r²SCAN+rVV10 run on CaSO₄(100)/RbHoO₂(0001) interface finished: work of separation = 0.223 J m-2, shortest distance across the interface = 3.17 Å, interface dipole Δ = -0.00182 eV
DFT-PBEsol run on AsNiZn (space group F4̄3m) finished: calculated Eg = 0.0 eV
r²SCAN+rVV10 run on PbF₂(111)/PtS₂(0001) interface finished: work of separation = 0.279 J m-2, shortest distance across the interface = 3.00 Å, interface dipole Δ = 0.176 eV
HSE06 + SOC run on interface of InGaAs (In fraction 0.5625) with In₀.₆₂₅Al₀.₁₈₇₅Ga₀.₁₈₇₅As, (001) orientation, at the in-plane lattice constant of InP finished: conduction band offset ΔEc (positive if lower in In₀.₅₆₂₅Ga₀.₄₃₇₅As) = 0.152 eV, valence band offset ΔEv (positive if lower in In₀.₆₂₅Al₀.₁₈₇₅Ga₀.₁₈₇₅As) = 0.103 eV, calculated bandgap of In₀.₅₆₂₅Ga₀.₄₃₇₅As = 0.601 eV, calculated bandgap of In₀.₆₂₅Al₀.₁₈₇₅Ga₀.₁₈₇₅As = 0.856 eV
DFT-r2SCAN run on AlB₄Fe₁₀Mn₄ (space group P4̄m2) finished: shear modulus = 108 GPa, Young's modulus = 275 GPa
DFT-r2SCAN run on Ir2Si on Ge(001) finished: interface energy = 0.576 J m-2
r²SCAN+rVV10 run on P-3m1 PtSe2(0001) on R-3m KLaTe2(11-20) (remark: this method failed a lab check: work of separation) finished: work of separation = 0.403 J m-2
r²SCAN+rVV10 run on BiOCl monolayer supported on NbS₂ finished: Wad (unrelaxed) = 0.231 J m-2, interfacial separation d_int = 3.22 Å, contact work function = 6.28 eV, change in vacuum level upon adsorption of the 2D material = -0.0712 eV
r²SCAN+rVV10 with HSE06 band edges run on CaMg₂Sb₂(101̄1)/InN(101̄0) finished: valence band offset ΔEv (positive if lower in InN) = 1.23 eV, conduction band offset ΔEc (positive if lower in InN) = 1.72 eV
r²SCAN+rVV10 run on PbI₂(0001) [4H polytype]/BeF₂(101̄1) interface finished: work of separation = 0.194 J m-2, shortest distance across the interface = 2.59 Å, interface dipole Δ = -0.522 eV
r²SCAN+rVV10 run on C₂Ta₂Zr (space group R3̄m), partner: Cu(111) finished: work of adhesion to Cu(111) (r2SCAN+rVV10) = 2.95 J m-2, wetting ratio with the copper (111) surface calculated using r2SCAN with the rVV10 van der Waals correction = 0.79, interface energy with Cu(111) (r2SCAN+rVV10) = 1.44 J m-2
r²SCAN+rVV10 run on P63/mmc Hf(0001) on F-43m BAs(111)B, fit 2 finished: shortest distance across the interface = 2.22 Å, interface dipole Δ = -0.128 eV
r²SCAN+rVV10 run on NaI(100)/CaTe(100) interface finished: work of separation = 0.589 J m-2, shortest distance across the interface = 3.13 Å, interface dipole Δ = -0.446 eV
DFT-r2SCAN run on MnFeB2 (space group Pmc21) finished: maximum local moment m_max = 2.45 Bohr magnetons, saturation magnetization = 1.53 T, spin polarization ratio at the Fermi energy (absolute value) = 11 %, energy advantage of parallel spin alignment over the best alternative arrangement = 56 meV per magnetic atom; vs observed: MnFeB2 (alloy, Pnma): saturation moment per atom = 0.6816 μB (magnetometry)
r²SCAN+rVV10 with HSE06 band edges run on Mg₄Ta₂O₉(0001)/WSe₂(0001) finished: valence band offset ΔEv (positive if lower in WSe₂) = -0.928 eV, conduction band offset ΔEc (positive if lower in WSe₂) = 3.54 eV
r²SCAN+rVV10 with HSE06 band edges run on AlF₃(101̄4)/Sr₂Ta₂O₇(010) finished: valence band offset ΔEv (positive if lower in Sr₂Ta₂O₇) = -1.83 eV, conduction band offset ΔEc (positive if lower in Sr₂Ta₂O₇) = 4.55 eV
r²SCAN+rVV10 with HSE06 band edges run on CaS(100)/FeP₂(101) finished: valence band offset ΔEv (positive if lower in FeP₂) = -1.14 eV, conduction band offset ΔEc (positive if lower in FeP₂) = 0.641 eV
DFT-r2SCAN run on W contact to GaP(100) finished: interface energy = 1.91 J m-2
r²SCAN+rVV10 with HSE06 band edges run on WN(0001)/hexagonal Si₃N₄(0001) (remark: this method failed a lab check: a barrier's change between two metals on one substrate) finished: Schottky barrier Φn = 3.71 eV, Schottky barrier Φp = 2.08 eV
r²SCAN+rVV10 run on Fm-3m Ir(100) on Fm-3m ErSb(100) finished: work of separation = 3.45 J m-2, shortest distance across the interface = 2.63 Å, contact potential difference V_CPD = 1.58 eV
r²SCAN with HSE06 band edges run on PdIn contact to BeTe(001) (remark: this method failed a lab check: a barrier's change between two contacts on one III–V crystal; this method failed a lab check: a barrier's change between two nitrides or other such compounds on Si or Ge) finished: Schottky barrier Φn = 1.76 eV, Schottky barrier Φp = 0.646 eV
r²SCAN+rVV10 run on YOF(0001)/SrTiN₂(001) interface finished: work of separation = 0.429 J m-2, shortest distance across the interface = 2.57 Å, interface dipole Δ = -0.00825 eV
DFT-r2SCAN run on Cd contact to GaP(100) finished: interface energy = 0.765 J m-2
r²SCAN+rVV10 run on trigonal La₂O₃(0001)/Si(111) interface, fit 2 finished: shortest distance across the interface = 1.70 Å